First-principles data

r²SCAN predicts that the Zr-V-Mo compound ZrVMo₂ (P2/m) has a cell volume per atom of 16.4 Å³ per atom.
GGA-PBE gives rock-salt InN (on the lattice of HfN) (remark: without LO-TO splitting) a top zone-centre optical mode of 363 cm-1. In experiments on InN (F-43m), the highest zone-centre phonon is 457 cm⁻¹ (film, Raman scattering).
PET-MAD-S 1.6 (machine-learned potential) predicts that the Zr-Ga compound ZrGa₃ (I4/mmm) (on the lattice of TaGa3) has a softest optical mode frequency at q = 0 (negative if unstable) of 57.21 cm-1.
r²SCAN predicts that Sn3Si2C3 (P3m1) (on the lattice of Ge3Si2C3) has a theoretical electronic band gap of 0.00 eV.
r2SCAN+rVV10 gives Cr₂OSI₂ (Pmm2) (at 3 GPa) a longest Cr bond length in the first coordination shell of 2.312 Å and a volume strain εV of -7.266 %.
r²SCAN predicts that dhcp Ag (started as P63/mmc) (remark: doubtful) has an average Fermi velocity of 14.39 10⁵ m/s.
HSE06@PBE predicts that CdGeSb₂Se₅ (P3m1) (+0.5% biaxial strain in the (0001) plane) (remark: doubtful: the step to a band edge, which was taken from another method's bands, may not hold here) has a theoretical Eg^dir of 0.490 eV.
GGA-PBE predicts that K4HgP2 (R-3m) (remark: without LO-TO splitting) has a top zone-centre optical mode of 312 cm-1. In the lab, it shows a highest zone-centre phonon of 341 cm⁻¹ (powder, far-infrared absorption).
GGA-PBE predicts that GeWO5 (I4mm) (remark: doubtful) has a reciprocal of the direction-averaged inverse hole effective mass of 1.461 m_0.
DFT-LDA gives the Hf-Au-Al compound Hf₂AuAl₃ (R-3m) (+2.4% biaxial strain in the (11-20) plane) a DOS within ~0.2 eV of EF of 0.698 states/eV per atom, a strain energy per atom of 17.64 meV/atom and a ⟨σ∥⟩ (tension positive) of 6.803 GPa.
MACE-MPA-0 (machine-learned potential) gives strontium tin oxide (SrSnO₃) (Pm-3m) (on the lattice of BaSnO3) a vL (polycrystal) of 6.004 km/s, a transverse wave speed cT in a polycrystalline solid of 3.639 km/s and a Debye temperature derived from elastic moduli of 489.3 K.
r²SCAN predicts that Cu2ScGaO4 (P-3m1) has a G_VRH of 54.19 GPa, a VRH Young's modulus of 145.9 GPa, a second-order elastic constant C11 of 227.3 GPa, a second-order elastic constant C12 of 84.98 GPa and a second-order elastic constant C13 of 107.4 GPa.
GLLB-SC gives titanium ruthenium oxide (TiRuO₃) (R3c) (at 5 GPa) a me* of 1.76 m_0.
rVV10 gives Mo₃TiS₅Se₃ (P3m1) an E_f of -0.75 eV per atom.
GGA-PBEsol predicts that a sheet of ordered W₀.₅Mo₀.₅S₂ has an electron affinity of 4.04 eV.
GGA-PBE gives LuAl3O6 (R3) a me* of 0.38 m_0.
PW91 gives Zr₂NC (R-3m) a DOS within ~0.2 eV of EF of 0.251 states/eV per atom and an average Fermi velocity of 8.141 10⁵ m/s.
r²SCAN predicts that In3GaAl2P6 (P3m1) has a reciprocal of the direction-averaged inverse hole effective mass of 0.299 m_0.
SevenNet-0 (machine-learned potential) predicts that TiO₂(B) has a G_VRH of 54.09 GPa and a VRH Young's modulus of 146.7 GPa. In experiments on TiO2 (phase not stated), the shear modulus is 110 GPa (typical, dense ceramic). In experiments on TiO2 (tetragonal), the Young's modulus is 283 GPa.
GGA-PBE predicts that Ge₃Si₂C₇ (Cm) (+1.2% biaxial strain in the (100) plane) has a lattice parameter a of 18.45 Å, a b-axis lattice constant of 2.899 Å, a unit cell dimension c of 5.135 Å, a crystal density of 4.339 g/cm^3, an average nearest-neighbor distance ⟨dNN⟩ of 1.733 Å and a min. Ge–1NN distance of 1.915 Å.
GGA-PBE gives Ti₃MoSi₃Ge (Pm) (-1% biaxial strain in the (001) plane) a DOS within ~0.2 eV of EF of 0.568 states/eV per atom.
RPBE gives lithium iridium osmium oxide (Li₂IrOsO₆) (R-3) a DOS within ~0.2 eV of EF of 0.441 states/eV per atom.
GGA-PBE gives Li2TaNbO6 (P4/m) a me* of 0.46 m_0.
r2SCAN+D3(BJ) predicts that the Li-Cu-Bi compound Li₂CuBi (Fm-3m) (at 8 GPa) has a theoretical electronic band gap of 0.00 eV.